DFT results

1. BeZnTe2 (P-4m2), -1.6% uniaxial strain along [110]: HSE06 calculated band gap 2.44 eV
2. K2Zn2PAs (P-6m2): M06-SX calculated smallest direct gap 1.320 eV
3. ZrIr2Zn (P4/mmm): PET-OMat-S (machine-learned potential) shear modulus (Hill average) 80.21 GPa, Young's modulus (Hill average) 212.1 GPa, elastic constant C11 272.5 GPa, elastic constant C12 149.9 GPa, elastic constant C13 163.7 GPa, elastic constant C33 291.6 GPa
4. Mg2ScPd2 (C2/m), +1.6% uniaxial strain along [001], other dimensions held: r2SCAN lowest optical phonon at the zone centre (negative if imaginary) 81.15 cm⁻¹
5. ZrIn2Ga (I4/mmm): HSEsol volume 20.0 Å³ per atom
6. InAl4AsSb4 (R3m): SOGGA lowest optical phonon at the zone centre (negative if imaginary) 28.22 cm⁻¹
7. Ag4SnIn (P4/mmm): HSE06 formation energy -0.01 eV per atom
8. KSnFI2 (P2_1/m): r²SCAN+rVV10 (remark: without LO-TO splitting) highest zone-center phonon 409 cm⁻¹
9. Cu2SiS3 (Imm2), -2.25% biaxial strain in the (010) plane: PBEsol energy relative to the unstrained cell 9.223 meV/atom, mean in-plane stress, positive in tension -3.913 GPa
10. Ag2ZnSiTe4 (I-4): PBEsol formation energy -0.13 eV per atom
11. CuH4WNS4 (I-4): SCAN+rVV10 volume 15.5 Å³ per atom
12. Cd3Zn2S3Se2 (R3m): PET-OMat-S (machine-learned potential) lowest optical phonon at the zone centre (negative if imaginary) 30.00 cm⁻¹
13. Ga2PSb (I-42d): HSE06 volume 24.2 Å³ per atom
14. SrSi2-type BaSi2, +1.2% biaxial strain in the (001) plane: r2SCAN volume 25.9 Å³ per atom; vs expt.: unstrained BaSi2 (P-3m1): volume 25.20 Å³/atom (diffraction)
15. AgCdAlTe3 (Cm): r2SCAN (remark: doubtful) hole mass (harmonic mean over directions) 0.641 m_e
16. Sr2Bi2O2S3 (C2/m): PBEsol+D3(BJ) electron effective mass 0.38 electron masses
17. Cu2HgPbSe4 (I-42m): PET-OMat-S (machine-learned potential) formation energy -0.21 eV per atom
18. In4AuSb5 (Imm2): PBEsol density of states within about 0.2 eV of the Fermi level 0.465 states/eV per atom
19. K2NaAs (F-43m): PBEsol (remark: doubtful) lowest optical phonon at the zone centre (negative if imaginary) 81.97 cm⁻¹, mean electronic relative permittivity 8.255, long-wavelength refractive index (mean over directions) 2.873
20. CuHg2GaSe2S2 (P1): r²SCAN+rVV10+SOC volume 23.1 Å³ per atom
21. ZnMg3S3Se (R3m), +1.5% biaxial strain in the (11-20) plane: r2SCAN strain normal to the (11-20) plane -1.197 %
22. CrFe4Pd (F-43m): r2SCAN (remark: without LO-TO splitting) highest zone-center phonon 402 cm⁻¹
23. K3ZnF6 (P-1): HSE03 (remark: without LO-TO splitting) highest zone-center phonon 513 cm⁻¹
24. RuCu (P4/nmm): PET-OMAD-S (machine-learned potential) formation energy 0.15 eV per atom
25. BeCd4Se2Te3 (Cm): r²SCAN+rVV10 volume 29.3 Å³ per atom
26. Cd3Zn2SeTe4 (I-4m2): LDA electron effective mass 0.07 electron masses
27. Na2GeBr4 (Cmmm): rev-vdW-DF2 calculated band gap 2.79 eV
28. Ga2Se3 (Pbcn): LDA density of states within about 0.4 eV of the Fermi level 0.295 states/eV per atom
29. Na2AgBi (Cmcm): PBEsol density 5.631 g/cm³, mean distance to the nearest neighbour 2.994 Å, lattice constant a 9.406 Å, lattice constant b 7.902 Å, lattice constant c 5.759 Å, mean distance from the Ag site to its 4 nearest neighbours 2.829 Å
30. Ti2Si3C5 (Imm2): PBEsol shear modulus (Hill average) 92.98 GPa, Young's modulus (Hill average) 240.7 GPa, Poisson's ratio (Hill average) 0.294, longitudinal speed of sound in a polycrystal 9.515 km/s, transverse speed of sound in a polycrystal 5.137 km/s
31. VZrPtS6 (P3m1): r²SCAN+D3(BJ) (remark: without LO-TO splitting) highest zone-center phonon 374 cm⁻¹
32. KN3 (R-3m): r²SCAN+D3(BJ)-ATM hole mass (harmonic mean over directions) 2.260 m_e